Calculated properties

HSE06+D3 predicts that B2S2O9 (C2) has a lattice constant a of 7.771 Å, a lattice constant b of 4.191 Å, a lattice constant c of 8.660 Å, a density of 2.714 g/cm³, a mean distance to the nearest neighbour of 1.434 Å and a β of the conventional cell of 94.44 °. Measurements on B2S2O9 (C2) find a = 7.76, b = 4.166, c = 8.613 Å (quoted from Logemann and Wickleder, on the paper's own axes).

r2SCAN predicts that RuZrSi (#189) has a lattice constant a of 6.680 Å, a lattice constant c of 3.697 Å, a density of 7.683 g/cm³, a mean distance to the nearest neighbour of 2.579 Å, a shortest distance from Zr to its first shell of neighbours of 2.731 Å and a longest distance from Zr to its first shell of neighbours of 3.038 Å. Experimentally, RuZrSi (P-62m) has a = 6.684, c = 3.672 Å.

r2SCAN gives Ge2Si3 (Imma) (+1% biaxial strain in the (010) plane) a lattice constant a of 3.947 Å, a lattice constant b of 3.894 Å, a lattice constant c of 27.84 Å, a density of 3.563 g/cm³, a mean distance to the nearest neighbour of 2.389 Å and a shortest distance from Si to its first shell of neighbours of 2.369 Å.

PBE+U predicts that Fe2As2O7 (#12) has a lattice constant a of 6.709 Å, a lattice constant b of 8.859 Å, a lattice constant c of 4.829 Å and a β of the conventional cell of 101.5 °.

PBEsol gives ordered LiIn0.5Al0.5Se0.75S1.25 (#1) (-0.5% (100) biaxial strain) a lattice constant a of 6.764 Å, a lattice constant b of 6.731 Å, a lattice constant c of 8.058 Å, a density of 3.343 g/cm³, a mean distance to the nearest neighbour of 2.350 Å and a shortest distance from Al to its first shell of neighbours of 2.259 Å.

r2SCAN gives Mg3P2O8 (Cmce) a lattice constant a of 5.884 Å, a lattice constant b of 10.90 Å, a lattice constant c of 7.913 Å, a density of 3.439 g/cm³ and a mean distance to the nearest neighbour of 1.650 Å. Experimentally, Mg3P2O8 (farringtonite, P21/c) has a density of 2.76 g/cm³ (calculated from X-ray cell).

r2SCAN gives Sn2Au3Ni3 (#6) a lattice constant a of 5.526 Å, a lattice constant b of 4.220 Å, a lattice constant c of 5.595 Å, a density of 13.24 g/cm³, a mean distance to the nearest neighbour of 2.619 Å and a β of the conventional cell of 105.1 °.

HSE06 gives chalcopyrite zinc silicon diarsenide a lattice constant a of 5.624 Å, a lattice constant c of 10.92 Å, a density of 4.679 g/cm³, a mean distance to the nearest neighbour of 2.387 Å, a shortest distance from Zn to its first shell of neighbours of 2.464 Å and a longest distance from Zn to its first shell of neighbours of 2.464 Å. As measured, it has a = 5.61, c = 10.88 Å (chalcopyrite, 298 K) and a density of 4.7 g/cm³ (chalcopyrite).

PBEsol gives Ga2Pu (#191) (+2.25% (11-20) biaxial strain) a lattice constant a of 4.570 Å, a lattice constant c of 3.333 Å, a density of 10.77 g/cm³, a mean distance to the nearest neighbour of 2.751 Å, a shortest distance from Ga to its first shell of neighbours of 2.587 Å and a longest distance from Ga to its first shell of neighbours of 2.667 Å. As measured, unstrained Ga2Pu (AlB2 type, P6/mmm) has a = 4.248, c = 4.107 Å. As measured, unstrained Ga2Pu (AlB2 type, P6/mmm) has a density of 9.77 g/cm³ (X-ray).

r2SCAN gives Al12Ru3Fe (#38) (-0.75% (001) biaxial strain) a lattice constant a of 6.421 Å, a lattice constant b of 9.028 Å, a lattice constant c of 9.133 Å, a density of 4.283 g/cm³, a mean distance to the nearest neighbour of 2.403 Å and a shortest distance from Al to its first shell of neighbours of 2.347 Å.

PBEsol gives CuAu-ordered In0.5Ga0.5P (-1.2% (001) biaxial strain) a lattice constant a of 3.941 Å, a lattice constant c of 5.755 Å, a density of 4.579 g/cm³, a mean distance to the nearest neighbour of 2.406 Å, a shortest distance from Ga to its first shell of neighbours of 2.370 Å and a longest distance from Ga to its first shell of neighbours of 2.370 Å.

r2SCAN gives Al2Ti (#59) a lattice constant a of 3.084 Å, a lattice constant b of 3.767 Å, a lattice constant c of 8.454 Å, a density of 3.444 g/cm³, a mean distance to the nearest neighbour of 2.799 Å and a shortest distance from Ti to its first shell of neighbours of 2.797 Å. As measured, Al2Ti (I41/amd) has a density of 3.512 g/cm³ (X-ray density).

HSE06+D3 predicts that C4H6O2S2 (P-1) (at 6 GPa) has a lattice constant a of 4.805 Å, a lattice constant b of 5.238 Å, a lattice constant c of 10.03 Å, a density of 2.096 g/cm³, a mean distance to the nearest neighbour of 1.198 Å and a shortest distance from O to its first shell of neighbours of 1.022 Å. Experimentally, C4H6O2S2 (P-1) has a = 5.291, b = 5.784, c = 10.625 Å (single crystal, 153 K, single-crystal X-ray diffraction, on the paper's own axes).

r2SCAN gives AgZrSc4 (#123) (+2.4% (001) biaxial strain) a lattice constant a of 3.318 Å, a lattice constant c of 12.81 Å, a density of 4.462 g/cm³, a mean distance to the nearest neighbour of 3.074 Å, a shortest distance from Zr to its first shell of neighbours of 3.190 Å and a longest distance from Zr to its first shell of neighbours of 3.318 Å.

HSE06 predicts that ordered Cd0.8Zn0.2Se (#82) has a lattice constant a of 9.566 Å, a lattice constant c of 6.057 Å, a density of 5.452 g/cm³, a mean distance to the nearest neighbour of 2.566 Å, a shortest distance from Zn to its first shell of neighbours of 2.480 Å and a longest distance from Zn to its first shell of neighbours of 2.480 Å.

r²SCAN+D3(BJ) gives ordered TiSe2.5S0.5 (#6) a lattice constant a of 5.248 Å, a lattice constant b of 3.527 Å, a lattice constant c of 9.155 Å, a density of 5.169 g/cm³, a mean distance to the nearest neighbour of 2.407 Å and a β of the conventional cell of 97.76 °.

r2SCAN predicts that Zr2Al4C5 (#166) (+0.75% (10-10) biaxial strain) has a lattice constant a of 3.338 Å, a lattice constant c of 41.31 Å, a density of 4.356 g/cm³, a mean distance to the nearest neighbour of 2.094 Å, a shortest distance from Zr to its first shell of neighbours of 2.359 Å and a longest distance from Zr to its first shell of neighbours of 2.396 Å.

r2SCAN predicts that SnSi4C (#44) (-1.2% (001) biaxial strain) has a lattice constant a of 3.622 Å, a lattice constant b of 3.733 Å, a lattice constant c of 16.21 Å, a density of 3.683 g/cm³, a mean distance to the nearest neighbour of 2.207 Å and a shortest distance from Si to its first shell of neighbours of 2.045 Å.

r2SCAN predicts that AgPt6Sc (#123) has a lattice constant a of 3.965 Å, a lattice constant c of 7.995 Å, a density of 17.48 g/cm³, a mean distance to the nearest neighbour of 2.801 Å, a shortest distance from Sc to its first shell of neighbours of 2.800 Å and a longest distance from Sc to its first shell of neighbours of 2.804 Å.

r²SCAN+D3(BJ) gives BaP2O4H4 (#68) (-1% [001] uniaxial strain) a lattice constant a of 6.267 Å, a lattice constant b of 14.95 Å, a lattice constant c of 6.056 Å, a density of 3.129 g/cm³, a mean distance to the nearest neighbour of 1.566 Å and a shortest distance from P to its first shell of neighbours of 1.403 Å. In experiments on BaP2O4H4 (Ccce), a = 6.239, b = 15.584, c = 6.173 Å (296 K, diffraction, on the paper's own axes). In experiments on unstrained BaP2O4H4 (phase not stated), the density is 2.9 g/cm³ (powder).

PBEsol gives Sn2ZnNiU2 (#187) (+1% (0001) biaxial strain) a lattice constant a of 4.874 Å, a lattice constant c of 5.633 Å, a density of 12.00 g/cm³, a mean distance to the nearest neighbour of 2.797 Å, a shortest distance from Zn to its first shell of neighbours of 2.814 Å and a longest distance from Zn to its first shell of neighbours of 3.158 Å.

rev-vdW-DF2 predicts that elemental selenium (#20) has a lattice constant a of 5.384 Å, a lattice constant b of 8.924 Å, a lattice constant c of 4.699 Å, a density of 4.646 g/cm³, a mean distance to the nearest neighbour of 2.307 Å and a shortest distance from Se to its first shell of neighbours of 2.307 Å. When Se (granular) is measured, the density is 4.8 g/cm³.

r2SCAN predicts that Ti2Fe2Ir2SnAl (P-4m2) (-1% uniaxial strain along [110]) has a lattice constant a of 4.226 Å, a lattice constant c of 6.307 Å, a density of 10.88 g/cm³, a mean distance to the nearest neighbour of 2.613 Å, a shortest distance from Fe to its first shell of neighbours of 2.604 Å and a longest distance from Fe to its first shell of neighbours of 3.290 Å.

r2SCAN predicts that WTl2Br6 (#225) (-1% (111) biaxial strain) has a lattice constant a of 10.30 Å, a density of 6.524 g/cm³, a mean distance to the nearest neighbour of 2.760 Å, a shortest distance from W to its first shell of neighbours of 2.514 Å, a longest distance from W to its first shell of neighbours of 2.514 Å and a strain normal to the (111) plane of 0.709 %.